Simulation summary

formula	symmetry	case	experiment	theory	result
seifertite (SiO2)	Pbcn	-	SiO2 (P42/mnm): optical gap = 8.75 eV (single crystal, 290 K, optical absorption threshold)	r2SCANh	calculated Eg (direct) 7.562 eV
Ag2Hg	I4/mmm	-	-	PET-OMAD-S (machine-learned potential)	Debye temperature (elastic) 166.3 K
NbMoN2	P-6m2	-	-	GGA-PBEsol	atomic volume 10.2 Å3/atom
NbW3S7Se	Cm	-2% [100] uniaxial strain	-	vdW-DF2	DOS near EF (about ±0.4 eV) 0.234 states/eV per atom
ordered Zr0.75Ti0.25O2	Pm-3m	-	-	GGA-PBEsol	a-axis length 4.993 angstrom; density ρ 5.997 g cm⁻³; average distance from each atom to its closest neighbor 2.138 angstrom
Hf3ZrTiN5	Imm2	-	-	PET-OMAD-S (machine-learned potential)	lowest optical phonon frequency at Γ (imaginary shown as negative) 102.1 cm⁻¹
ordered W0.5Mo0.5S2	P-6m2	+2% isotropic strain within the (0001) plane	unstrained W0.5Mo0.5S2 (alloy, 2H, P63/mmc): smallest direct gap = 1.94 eV (80 K, reflectance spectroscopy)	PBE+D3(BJ)	calculated Eg (direct) 1.318 eV
Hf8O13	R-3	+0.8% isotropic strain within the (10-10) plane	-	GGA-PBE	calculated Eg (direct) 0.941 eV